Computed values

antiperovskite Mg3NAs (space group Pm-3m) by GAM -> calculated direct band gap 0.382 eV
MgTe (space group F-43m), -3.6% uniaxial strain along [001] by HSE06 -> calculated direct band gap 3.188 eV; vs lab value: unstrained MgTe (F-43m): band gap 3.6 eV
KAlS3 (space group Cmc2_1) by HSE06 -> calculated direct band gap 1.130 eV
CdBr3 (space group C2) by DD-PBE0 -> calculated direct band gap 4.612 eV
ZnWN2 (space group P6_3/mmc) by HSE06 -> calculated direct band gap 2.343 eV
ordered Mg0.25Zn0.75O (space group P-43m), -4.5% uniaxial strain along [001] by MN15 -> calculated direct band gap 4.727 eV; vs lab value: Mg0.25Zn0.75O (alloy, wurtzite, P63mc): band gap 3.8 eV (film, 300 K, optical absorption)
MgLiVO4 (space group Cmcm), at 5 GPa by HSE06 -> calculated direct band gap 5.188 eV; vs lab value: MgLiVO4 (Cmcm) at ambient pressure: band gap 3.43 eV (powder, UV-Vis diffuse reflectance)
Pb4PBiO (space group I4mm), on the lattice of Ba4PBiO by LAK -> calculated direct band gap 0.728 eV
K2PdH6 (space group Fm-3m), on the lattice of Rb2PdH6 by r²SCAN -> calculated direct band gap 4.008 eV
GeSi5C6 (space group P31m), on the lattice of SnSi5C6 by r²SCAN -> calculated direct band gap 2.797 eV
Ti2Ru3P2 (space group R3m) by HSE06 -> calculated direct band gap 1.436 eV
orthorhombic indium vanadate by DD-r2SCANH -> calculated direct band gap 5.897 eV